Computed values

Cd2Mg4S5Se in P3m1, [11-20], [0001] shear strain component = +4.5% / PBEsol / mean electron mass: 0.21 m_e
In3GaAl2As5P in Cm / r2SCAN / mean electron mass: 0.08 m_e
Rb3RhH6 in Fm-3m, pressurized to 3 GPa / HSE06 / mean electron mass: 0.54 m_e
NaScRuH6 in F-43m / SCAN+rVV10 / mean electron mass: 0.84 m_e
CO2 in C2/c, pressurized to 3 GPa / r²SCAN+D3(BJ) / mean electron mass: 0.68 m_e
delta-GaSe in P63mc / rev-vdW-DF2 / mean electron mass: 0.10 m_e; vs experiment: GaSe (phase not stated): electron mass = 1.6 m_e (along c, indirect-gap conduction band minimum)
Ag2HgGeS2Se2 in Fmm2 / r2SCAN (remark: doubtful: the gap is so narrow that the bands may be inverted) / mean electron mass: 0.05 m_e
Bi2S3 in P31c, -0.8% (0001) biaxial strain / r2SCAN / mean electron mass: 0.25 m_e; vs experiment: Bi2S3 (Pnma): electron mass = 0.76 m_e (polycrystal, 3.4e+19 carriers per cm³, 295 K)
1T-HfS2 in P-3m1, +2% uniaxial strain along [0001], other dimensions held / LDA / mean electron mass: 0.56 m_e
C6H18AlCl3N2 in Pnma, uniaxially strained by +1% along [100] / r²SCAN+D3(BJ) / mean electron mass: 1.16 m_e
K2BaMnV2O8 in P-3m1, +1% (11-20) biaxial strain / r2SCAN (remark: doubtful: the result may have an error that comes from the set-up or the analysis) / mean electron mass: 1.92 m_e
LaGaN2 in P3121, -1.2% uniaxial strain along [0001] / PBEsol / mean electron mass: 0.99 m_e